| Compound | Space group | Case | Functional | Remark | Result | measured |
|---|---|---|---|---|---|---|
| Heusler TiCo₂Al | - | - | rVV10 | - | density of states within about 0.2 eV of the Fermi level 0.407 states/eV per atom; mean Fermi velocity 3.346 10⁵ m/s; spin polarisation near the Fermi level 89.95 %; largest spin moment on one atom 0.620 μB | ordered moment 0.35 μB (for Co) |
| MoZn₃ | Pm3̄m, cubic | - | MN15-L | - | density of states within about 0.2 eV of the Fermi level 0.219 states/eV per atom; mean Fermi velocity 5.334 10⁵ m/s | - |
| MgYCu₂Ga₂ | P3̄m1, trigonal | cell parameters taken from MgYIr₂Ga₂ | rev-vdW-DF2 | - | density of states within about 0.2 eV of the Fermi level 0.481 states/eV per atom | - |
| H2Hg2O3 | P-3m1 | - | r2SCAN+D3(BJ) | - | density of states within about 0.2 eV of the Fermi level 0.216 states/eV per atom | - |
| Ir2Ni | P-3m1 | -2% uniaxial strain along [11-20] | DFT-HSE06 | - | density of states within about 0.2 eV of the Fermi level 0.504 states/eV per atom; spin polarisation near the Fermi level 7.88 %; largest spin moment on one atom 1.257 μB; energy relative to the unstrained cell 8.951 meV/atom; uniaxial stress, positive in tension -11.21 GPa | - |
| Pt₂S₂SeTe | Pm, monoclinic | applied [010]–[100] shear of +2.25% | rVV10 | - | density of states within about 0.2 eV of the Fermi level 0.244 states/eV per atom; energy relative to the unstrained cell 1.037 meV/atom; shear stress 0.691 GPa | - |
| YAg₃P | P4mm, tetragonal | cell parameters taken from YPt₃P | DFT-HSE06 | - | density of states within about 0.2 eV of the Fermi level 0.277 states/eV per atom | - |
| Zr₃Te₅Se | R3, rhombohedral | - | BEEF-vdW | - | density of states within about 0.2 eV of the Fermi level 0.265 states/eV per atom | - |
| TaPt₅ | Cmmm, orthorhombic | - | r2SCAN-L | - | density of states within about 0.2 eV of the Fermi level 0.746 states/eV per atom | - |
| SrLaAgIn | F4̄3m, cubic | - | WC | - | density of states within about 0.2 eV of the Fermi level 0.740 states/eV per atom; mean Fermi velocity 4.058 10⁵ m/s | - |
| L12 VPd₃ | - | biaxial ε∥ = +0.8%, (111) plane | SCAN+rVV10 | not the ground state | density of states within about 0.2 eV of the Fermi level 1.156 states/eV per atom; mean Fermi velocity 2.359 10⁵ m/s; spin polarisation near the Fermi level 80.80 %; largest spin moment on one atom 1.612 μB; energy relative to the unstrained cell 1.647 meV/atom; mean in-plane stress, positive in tension 2.859 GPa | - |
| MgLaNi₂P₂ | P3̄m1, trigonal | biaxial ε∥ = -1%, (112̄0) plane | MS0 | - | density of states within about 0.2 eV of the Fermi level 0.421 states/eV per atom; energy relative to the unstrained cell 2.501 meV/atom; mean in-plane stress, positive in tension -2.511 GPa | - |
| Ca₃Pd₂Au | P4/mmm, tetragonal | - | vdW-DF | - | density of states within about 0.2 eV of the Fermi level 0.396 states/eV per atom | - |
| copper dialuminide (CuAl₂) | Cmcm, orthorhombic | cell parameters taken from RhAl₂ | DFT (LDA) | - | density of states within about 0.2 eV of the Fermi level 0.365 states/eV per atom | - |
| CrIr₅ | Cmmm, orthorhombic | cell parameters taken from CrCu₅ | DFT-PBEsol | - | density of states within about 0.2 eV of the Fermi level 0.739 states/eV per atom | - |
| MnP-type nickel germanide | - | - | optPBE-vdW | - | density of states within about 0.2 eV of the Fermi level 0.338 states/eV per atom | - |
| WCu₃ | Pm3̄m, cubic | - | AM05 | - | density of states within about 0.2 eV of the Fermi level 1.732 states/eV per atom; mean Fermi velocity 1.912 10⁵ m/s; spin polarisation near the Fermi level -10.57 %; largest spin moment on one atom 0.261 μB | - |
| TiTa₂Nb₅ | I4/mmm, tetragonal | - | DFT-r2SCAN | - | density of states within about 0.2 eV of the Fermi level 1.540 states/eV per atom | - |
| In₄SbAs₃ | Pm3̄m, cubic | - | HISS | doubtful: the k-mesh, or the interpolation on it, may be too coarse | density of states within about 0.2 eV of the Fermi level 0.350 states/eV per atom | - |
| MnPt₅ | Cmmm, orthorhombic | biaxial ε∥ = -1%, (010) plane | SCAN+rVV10 | - | density of states within about 0.2 eV of the Fermi level 0.751 states/eV per atom; spin polarisation near the Fermi level 19.99 %; largest spin moment on one atom 4.092 μB | - |
| MgCu3 | I4/mmm | - | DFT (LDA) | - | density of states within about 0.2 eV of the Fermi level 0.289 states/eV per atom; mean Fermi velocity 10.89 10⁵ m/s | - |
| TiNb₂Cr | P4/mmm, tetragonal | cell parameters taken from TiV₂Cr | PBEsol+SOC | - | density of states within about 0.2 eV of the Fermi level 1.213 states/eV per atom | - |
| B19 TiPd | Pmma, orthorhombic | biaxial ε∥ = +2.4%, (100) plane | DFT-PBEsol | - | density of states within about 0.2 eV of the Fermi level 1.226 states/eV per atom; mean Fermi velocity 2.738 10⁵ m/s; energy relative to the unstrained cell 11.62 meV/atom; mean in-plane stress, positive in tension 5.336 GPa | - |
| Sb2Al3N5 | I-4m2 | at 3 GPa | DFT-PBEsol | - | density of states within about 0.2 eV of the Fermi level 0.208 states/eV per atom | - |
| HfTe | P6̄m2, hexagonal | - | DFT-r2SCAN | - | density of states within about 0.2 eV of the Fermi level 0.116 states/eV per atom; shear modulus (Hill average) 61.73 GPa; Young's modulus (Hill average) 155.8 GPa; elastic constant C11 149.7 GPa; elastic constant C12 69.21 GPa; elastic constant C13 90.03 GPa | - |
| Nb₆Cr | C2/m, monoclinic | uniaxial strain ∥ [100]: +1% | r2SCAN+rVV10 | - | density of states within about 0.2 eV of the Fermi level 1.218 states/eV per atom; energy relative to the unstrained cell 0.401 meV/atom; uniaxial stress, positive in tension 0.672 GPa | - |
| Nb2Os | P-3m1 | - | WC | - | density of states within about 0.2 eV of the Fermi level 0.446 states/eV per atom | - |
| Co₅Al₄Pb | P4/mmm, tetragonal | - | DFT-PBEsol | - | density of states within about 0.2 eV of the Fermi level 0.567 states/eV per atom | - |
| Ti₄AlC₂As | P6̄m2, hexagonal | - | LDA (VWN) | - | density of states within about 0.2 eV of the Fermi level 0.579 states/eV per atom | - |
| RhIr₂Al₃ | P4/mmm, tetragonal | - | DFT (LDA) | - | density of states within about 0.2 eV of the Fermi level 0.227 states/eV per atom | - |
| In₂GaB₆ | R3̄m, rhombohedral | - | WC | - | density of states within about 0.2 eV of the Fermi level 0.268 states/eV per atom | - |
| TaSiC₂ | R3m, rhombohedral | - | DFT-PBEsol | - | density of states within about 0.2 eV of the Fermi level 0.388 states/eV per atom; mean Fermi velocity 3.666 10⁵ m/s; shear modulus (Hill average) 92.26 GPa; Young's modulus (Hill average) 241.3 GPa; elastic constant C11 399.5 GPa; elastic constant C12 122.8 GPa | - |